Computed values

Formula  Symmetry  System  measured  Method  Volume [Å^3/atom]
TiSiO4  P321  -  -  MACE-MPA-0 (machine-learned potential)  19.0
rock-salt TiN  Fm-3m  -  volume = 9.49 Å³/atom (diffraction)  DFT (LDA)  9.1
Sc5Al2P7 (scandium aluminum phosphide)  C2/m  -  -  DFT-PBEsol  17.6
BeGeCTe  I212121  -  -  DFT-r2SCAN  16.9
SnC (tin carbide)  P63mc  -  -  PBEsol+D3(BJ)  15.6
ScAl3N4 (scandium aluminum nitride)  Pm-3m  -  -  PET-MAD-S 1.6 (machine-learned potential)  9.1
natrite (Na2CO3)  -  -  volume = 11.52 Å³/atom (diffraction)  DFT-r2SCAN  11.2
Ge5Si7  P3m1  (10-10) biaxial strain, ε = -1%  -  PET-OMat-S (machine-learned potential)  21.4
ZrTaTi2Si4 (zirconium tantalum titanium silicide)  Cmmm  -  -  DFT-PBEsol  15.4
CdZn2Te3  I-4m2  -  -  Stillinger-Weber (force field)  30.2
Hf3TiN4 (hafnium titanium nitride)  R-3m  (0001) biaxial strain, ε = +1%  -  PET-MAD-S 1.6 (machine-learned potential)  11.3
ScPbAsI2  P-6m2  -  -  rVV10  41.0